Ti₃Ir₂NiInAl₂ in Amm2, No. 38 | SevenNet-l3i5 (machine-learned potential) (remark: without LO-TO splitting) | highest zone-center phonon: 345 cm-1
VSi in P2₁3, No. 198 | vdW-DF-C09 (remark: without LO-TO splitting) | highest zone-center phonon: 480 cm-1
ZnH2CdO2Cl2 in P3m1 | r2SCAN+D4 (remark: without LO-TO splitting) | highest zone-center phonon: 3733 cm-1
Co₂HfSi₂ in I4/mmm, No. 139, (110) plane strained biaxially by +1% | PET-OMat-S (machine-learned potential) (remark: without LO-TO splitting) | highest zone-center phonon: 492 cm-1
Cd2SnS2Se in P3m1 | r2SCAN (remark: without LO-TO splitting) | highest zone-center phonon: 248 cm-1
BaLaCuO₄ in I4mm, No. 107 | HSE06 (remark: doubtful: it relaxed to a cell whose proportions differ from the given one's by over 8%; without LO-TO splitting) | highest zone-center phonon: 591 cm-1
Au₇Si in Fm3̄m, No. 225 | PBEsol (remark: without LO-TO splitting) | highest zone-center phonon: 161 cm-1
NiAs-type AlAs in P6₃/mmc, No. 194, (0001) plane strained biaxially by +1.2% | optB88-vdW (remark: without LO-TO splitting) | highest zone-center phonon: 383 cm-1 [measured: unstrained AlAs (zinc blende, F-43m): highest zone-centre phonon 363 cm⁻¹ (Raman)]